Calculated properties

[SG4] CsN3 (R-3m, no. 166) (remark: without LO-TO splitting): highest zone-center phonon = 2179 cm⁻¹; vs lab value: CsN3 (I4/mcm): highest zone-centre phonon = 2022 cm⁻¹ (azide antisymmetric stretch (nu3), infrared active)
[r²SCAN] FeCr2S4 (C2/m, no. 12), at a pressure of 6 GPa: density of states within about 0.2 eV of the Fermi level = 0.536 states/eV per atom
[HSE] Sn4S3Se (C2/m, no. 12): volume = 25.1 Å³ per atom
[r²SCAN] Li2NaZnF6 (Fm-3m, no. 225): lowest optical phonon at the zone centre (negative if imaginary) = -227.0 cm⁻¹
[r²SCAN] La3YSc4Sb4 (I4mm), +1.8% shear strain between [001] and [100]: density of states within about 0.4 eV of the Fermi level = 0.973 states/eV per atom, energy relative to the unstrained cell = 0.940 meV/atom, shear stress = 0.593 GPa
[HSE] SnGe6C (P3m1, no. 156), +2.25% [0001] uniaxial strain, lateral dimensions fixed: computed band gap = 0.00 eV
[GGA-PBEsol] LiO (C2/m, no. 12): volume = 8.8 Å³ per atom; vs lab value: LiO (P63/mmc): volume = 8.47 Å³/atom (diffraction)
[optB88-vdW] Heusler TaCo2Al: volume = 13.2 Å³ per atom
[PET-OMAD-S (machine-learned potential)] CdZnO2 (P-4m2, no. 115): volume = 13.8 Å³ per atom
[mTASK] MgCd3S3Se (P3m1, no. 156), at a pressure of 2 GPa: computed smallest direct gap = 2.966 eV
[r²SCAN] InBi (P4/nmm, no. 129), (001)-plane biaxial strain: +1.6% (remark: doubtful: it relaxed to a cell whose proportions differ from the given one's by over 8%; without LO-TO splitting): highest zone-center phonon = 131 cm⁻¹
[r²SCAN] Ba5P4 (Cmce, no. 64), (001)-plane biaxial strain: +3%: lattice constant a = 17.13 Å, lattice constant b = 8.648 Å, lattice constant c = 8.338 Å, density = 4.360 g/cm³, mean distance to the nearest neighbour = 3.066 Å, shortest distance from Ba to its first shell of neighbours = 3.275 Å; vs lab value: Ba5P4 (Cmce): a = 16.521, b = 8.342, c = 8.422 Å (on the paper's own axes)
[HSE] Au2TiAl (Fm-3m): computed band gap = 0.00 eV
[r²SCAN+SOC] Ba2CaAu (Amm2): volume = 44.4 Å³ per atom
[r²SCAN] MgTiZr2C (P4/mmm, no. 123), at the lattice parameters of MgScZr2C: resistivity times mean free path, ρλ (along c) = 14.63 10⁻¹⁶ Ω m²
[PBEsol+DMFT] InFeB2O6 (R-3), -2% uniaxial strain along [11-20] (remark: not the ground state): largest lasting moment of a d shell in the paramagnet = 4.732 μB, largest instantaneous moment of a d shell = 4.756 μB
[MACE-MPA-0 (machine-learned potential)] CsNaCdO2 (C2/m, no. 12): volume = 20.7 Å³ per atom
[HISS] TiVAl2 (I4/mmm, no. 139): computed band gap = 0.00 eV
[PET-OMat-S (machine-learned potential)] Mg3Cd2ZnS6 (P-4m2, no. 115): shear modulus (Hill average) = 20.28 GPa, Young's modulus (Hill average) = 54.29 GPa, elastic constant C11 = 89.39 GPa, elastic constant C12 = 30.79 GPa, elastic constant C13 = 48.04 GPa, elastic constant C33 = 71.93 GPa
[MACE-MPA-0+D3(BJ) (machine-learned potential)] YAlPAs (R3m): volume = 26.3 Å³ per atom
[HISS] MgHg2ZnSe4 (R3m, no. 160): elastic Debye temperature = 197.9 K
[AM05] Zr2CuP (Amm2): volume = 16.6 Å³ per atom
[LDA] Ga2SeS (P3m1, no. 156), [1-100] axis strained uniaxially by +1.5%: energy relative to the unstrained cell = 1.439 meV/atom, uniaxial stress, positive in tension = 1.444 GPa
[PBEsol+DMFT] NbGa (Cmcm, no. 63): largest lasting moment of a d shell in the paramagnet = 0.077 μB, largest instantaneous moment of a d shell = 1.735 μB, mass enhancement of the quasiparticles = 1.111
[GGA-PBEsol] NbNiGe (I4/mmm, no. 139): bulk modulus = 204 GPa
[r²SCAN+D3(BJ)] InGa5N6 (P31m, no. 157): formation energy = -0.59 eV per atom
[r²SCAN] L12 Fe3Ge, biaxially strained by +1.6% in the (001) plane, cell otherwise fixed: mean distance to the nearest neighbour = 2.613 Å, shortest distance from Fe to its first shell of neighbours = 2.613 Å, longest distance from Fe to its first shell of neighbours = 2.634 Å
[rVV10] Bi2N (R-3m, no. 166): density = 10.47 g/cm³, mean distance to the nearest neighbour = 2.586 Å, lattice constant a = 3.535 Å, lattice constant c = 37.98 Å, mean distance from the Bi site to its 3 nearest neighbours = 2.586 Å
[SevenNet-l3i5 (machine-learned potential)] AgHg2GaSe4 (I-42m, no. 121): volume = 28.4 Å³ per atom
[GGA-PBEsol] Sr3Ga2O6 (I4/mmm, no. 139): formation energy = -2.51 eV per atom
[r²SCAN] 4H-ZnS, [11-20] axis strained uniaxially by -2% (remark: without LO-TO splitting): highest zone-center phonon = 343 cm⁻¹; vs lab value: unstrained ZnS (F-43m): highest zone-centre phonon = 277.5 cm⁻¹ (16 K, Raman scattering)
[r²SCAN] Cd3HgSSeTe2 (Cm, no. 8): formation energy = -0.54 eV per atom